r2SCAN meta-GGA gives NiAuBi$_{3}$ (P2$_{1}$/m) an average distance from Au to its 7 nearest neighbors of 3.052 angstrom. HSE06 hybrid DFT gives Si replacing In (SiIn) (next to 1 As and 3 Sb) in In$_{3}$Ga$_{2}$AsSb$_{4}$ (P1) (site fraction 1/9) a calculated HOMO-LUMO energy gap ΔE$_{HL}$ of 0.000 eV. r2SCAN meta-GGA gives CsO4I (I41/amd) an average electron effective mass of 0.68 mₑ. HISS+SOC predicts that Ca$_{4}$N$_{2}$BrI (11$\bar{2}$0) (R$\bar{3}$m) (thickness t = 3.7 Å) has a VBM depth below vacuum of 3.90 eV. MS-B86bl gives WRhPtNi (I$\bar{4}$m2) a near-Fermi-level density of states (DOS, window half-width ≈ 0.4 eV) of 0.707 states/eV per atom. HSE06 hybrid DFT gives ScTaCo$_{2}$Bi$_{2}$ (100) (Pmn2$_{1}$) (thickness t = 8.6 Å) an E$_{vac}$ − E$_{CBM}$ of 3.71 eV. r2SCAN meta-GGA gives a neutral native H interstitial (H$_{\mathrm{i}}$) in NaAcFeH$_{6}$ (P3m1) (supercell of 27 atoms) a net spin magnetization integrated over the cell of 1 μB and a largest local spin magnetic moment μ$_{spin}$ of 0.375 μB. SOGGA predicts that In$_{2}$Ga$_{3}$AlP$_{4}$Sb$_{2}$ (Cm) has an atomic volume of 24.3 Å³/atom. r2SCAN meta-GGA predicts that Hf substituting for Ta in Ti2TaSb (P42/mmc) (1 in 8) has a substitution energy E$_{sub}$ of -0.11 eV. r2SCAN meta-GGA gives N replacing O (NO) (site 3 of 4) in CuInW$_{2}$O$_{8}$ (P2) (site fraction 1/16) a unit-cell parameter a of 4.776 angstrom, a lattice constant b of 5.826 angstrom, a unit cell dimension c of 4.993 angstrom, a d$_{avg}$ (doped site to nearest atom) of 1.769 angstrom and a relative change in mean atomic volume of -0.344 %. r²SCAN+SOC gives Hg replacing Ga (HgGa) (site 1 of 3) in Ca$_{4}$MgGa$_{3}$ (P4/mmm) (site fraction 1/12) a near-Fermi-level density of states (DOS, window half-width ≈ 0.4 eV) of 0.438 states/eV per atom. r2SCAN meta-GGA gives Ga replacing Te (GaTe) in TeO$_{3}$ (R$\bar{3}$c) (site fraction 1/8) a net spin magnetization integrated over the cell of 3 μB and a largest local spin magnetic moment μ$_{spin}$ of 0.401 μB. TPSS predicts that an ultrathin sheet of In$_{2}$S$_{3}$ (Cm) (number of layers: 2) has a hole effective mass (harmonic mean over directions) of 0.794 mₑ. DFT (PBEsol) gives RuCo$_{4}$Ni (010) (Amm2) (thickness t = 6.3 Å) a near-Fermi-level density of states (DOS, window half-width ≈ 0.2 eV) of 1.431 states/eV per atom, a spin polarization near the Fermi level of -34.89 % and a largest local spin magnetic moment μ$_{spin}$ of 1.967 μB. DFT (PBEsol) gives Ag substituting for Ru in Mg2RuGa (P63/mmc) (1 in 8) a near-Fermi-level density of states (DOS, window half-width ≈ 0.4 eV) of 0.544 states/eV per atom. optB88-vdW gives ZrMoSeTe$_{3}$ (P3m1) a near-Fermi-level density of states (DOS, window half-width ≈ 0.4 eV) of 0.412 states/eV per atom. r²SCAN+rVV10 gives Sr replacing La (SrLa) in Ba$_{2}$LaTaO$_{6}$ (R$\bar{3}$) (site fraction 1/4) a net spin magnetization integrated over the cell of 1 μB and a largest local spin magnetic moment μ$_{spin}$ of 0.063 μB. EAM (force field) gives TaTiWMo$_{5}$ (P4$_{2}$/mmc) a polycrystalline shear modulus in the Voigt-Reuss-Hill approximation of 107.5 GPa, a Young's modulus (Voigt–Reuss–Hill average) of 281.4 GPa, an elastic stiffness c11 of 382.9 GPa, an elastic stiffness c12 of 176.0 GPa, an elastic stiffness c13 of 176.8 GPa and an elastic stiffness c33 of 378.6 GPa. HSE06 hybrid DFT predicts that PbCd$_{2}$STe$_{2}$ (P3m1) has a calculated electronic band gap of 1.61 eV. r2SCAN meta-GGA gives Ni replacing Au (NiAu) in Ba$_{2}$Au (P$\bar{3}$m1) (site fraction 1/9) a near-Fermi-level density of states (DOS, window half-width ≈ 0.4 eV) of 0.799 states/eV per atom. Measurements on Fe2B (I4/mcm) find an ordered moment of 1.9 μB (tetragonal CuAl2-type, for Fe). DFT (PBEsol) predicts that tetragonal Fe$_{2}$B (I4/mcm) has a near-Fermi-level density of states (DOS, window half-width ≈ 0.4 eV) of 0.875 states/eV per atom, a spin polarization near the Fermi level of -4.66 % and a largest local spin magnetic moment μ$_{spin}$ of 1.691 μB. DFT (PBEsol) predicts that Pb$_{2}$GeTeSe$_{2}$ (C2/m) has a mixing energy relative to Pb$_{2}$GeTe$_{3}$ and Pb$_{2}$GeSe$_{3}$ in the Immm structure of 3.545 meV/atom. PBEsol+DMFT gives Ga substituting for Au in CrPt6Au (P4/mmm) (1 in 4) a largest long-lived d-shell local moment in the paramagnetic state of 3.449 μB and a maximum instantaneous local moment of a d shell of 3.707 μB. HSE06 hybrid DFT predicts that the (001) surface of SiGe (P4122) (9.7 Å film, hydrogen-capped) has a calculated lowest direct band-gap energy E$_{dir}$ of 1.924 eV. Experiment gives Fe2AlB2 (Cmmm) a = 2.924, b = 11.033, c = 2.87 Å (polycrystal, on the paper's own axes). r2SCAN meta-GGA predicts that Fe2AlB2 (Cmmm) has a unit-cell parameter a of 2.893 angstrom, a lattice constant b of 10.93 angstrom, a unit cell dimension c of 2.864 angstrom, a volumetric mass density of 5.875 g/cm^3, a mean distance to the closest neighbouring atom of 2.000 angstrom and an average distance from Al to its 2 nearest neighbors of 2.250 angstrom. HSE06 hybrid DFT gives Li replacing Pd (LiPd) in Y$_{3}$Pd$_{2}$Zn (P4/mmm) (site fraction 1/8) a near-Fermi-level density of states (DOS, window half-width ≈ 0.4 eV) of 0.547 states/eV per atom. DFT (PBEsol) predicts that Bi substituting for Sn (site 1 of 4) in Au3CuSn4 (P-3m1) (1 in 24) has a substitution energy E$_{sub}$ of 0.38 eV. r2SCAN meta-GGA gives Zr$_{2}$Ni$_{2}$GaSb (I$\bar{4}$2d) (remark: doubtful) an average electron effective mass of 0.66 mₑ. HSE06@PBE gives neutral Sn on the Pt site (SnPt) in SnPtS$_{4}$ (P3m1) (supercell of 24 atoms) a calculated largest energy gap near the Fermi level of 1.400 eV and a calculated HOMO-LUMO energy gap ΔE$_{HL}$ of 1.400 eV. r2SCAN meta-GGA predicts that Y$_{8}$Sn$_{5}$Bi (I$\bar{4}$) has a unit-cell parameter a of 9.315 angstrom and a unit cell dimension c of 9.304 angstrom. DFT-LDA predicts that Ga$_{3}$PAs$_{2}$ (Pm) has a calculated largest energy gap near the Fermi level of 0.634 eV and a calculated HOMO-LUMO energy gap ΔE$_{HL}$ of 0.634 eV. BLYP gives ULa$_{2}$O$_{6}$ (11$\bar{2}$0) (P$\bar{3}$m1) (thickness t = 7.8 Å) a VBM depth below vacuum of 4.62 eV.